Compound & Symmetry & System & lab value & Functional & Onset of the high-absorption region (α ≥ 10/μm) [eV] & Reflectance at 589 nm [%] & Real part of the complex refractive index at 589 nm & Extinction coefficient k at 589 nm & Real part of the complex refractive index at 193 nm & Extinction coefficient k at 193 nm \\
\hline
4H-SnS$_{2}$ & - & pressurized to 4 GPa & SnS2 (P-3m1) at ambient pressure: refractive index = 2.16 (along c) & TASK & 2.989 & 23.12 & 2.852 & 0.001 & 3.197 & 1.536 \\
cubic perovskite CsCdF3 & Pm-3m & - & - & r²SCAN & 6.228 & 5.216 & 1.592 & 0.000 & 1.850 & 0.178 \\
Rb$_{2}$Na$_{2}$Li$_{2}$SbP & Pm & - & - & HSE06 & 2.305 & 27.13 & 3.149 & 0.267 & 0.896 & 1.162 \\
CsInBiH & P3m1 & biaxially strained by -1% in the (0001) plane & - & r²SCAN & 1.728 & 29.64 & 3.264 & 0.612 & 0.796 & 1.668 \\
GaSe & Pnnm & - & GaSe (phase not stated): refractive index = 2.94 (at 589 nm) & HSE06 & 2.462 & 35.54 & 3.952 & 0.006 & 1.804 & 2.530 \\
CO$_{14}$ & R-3m & - & - & r²SCAN+D3(BJ) & 4.653 & 7.090 & 1.726 & 0.000 & 1.454 & 0.358 \\
TaReTe$_{4}$ & Pmma & - & - & HSE06 & 1.323 & 42.17 & 4.441 & 1.056 & 1.534 & 2.385 \\
Al6NP4As & P3m1 & at 2 GPa & - & r²SCAN & 3.765 & 24.82 & 2.983 & 0.080 & 1.916 & 2.758 \\
MgPb3S2SeTe & I4mm & +1.6% uniaxial strain along [110] & - & TPSS & 1.578 & 45.98 & 4.693 & 1.530 & 1.218 & 1.927 \\
Tl$_{2}$ZnF$_{4}$ & I4/mmm & +2% biaxial strain parallel to (001), zero out-of-plane strain & - & HSE06 & 5.237 & 7.350 & 1.744 & 0.000 & 1.942 & 1.008 \\
H$_{2}$Ca$_{2}$O$_{3}$ & P-3m1 & - & - & r²SCAN+rVV10 & 5.601 & 7.167 & 1.731 & 0.000 & 1.902 & 0.444 \\
cubic Ag$_{3}$PO$_{4}$ & - & biaxially strained by +0.75% in the (001) plane & unstrained Ag3PO4 (P-43n): refractive index = 1.975 (powder, at 589 nm, grain immersion in index oils) & PBEsol & 3.573 & 15.43 & 2.274 & 0.188 & 1.804 & 0.969 \\